| Crystal | Space group | Method | Result | lab value |
|---|---|---|---|---|
| beta′-molybdenum trioxide | - | TASK | calculated E$_g$ (direct) 2.207 eV | MoO3 (orthorhombic alpha-MoO3, Pnma): smallest direct gap = 3.2 eV (nanostructure, diffuse reflectance spectroscopy) |
| B$_2$CaF$_2$O$_3$ | #157 | WC | hole effective mass (harmonic mean over directions) 1.652 m₀ | - |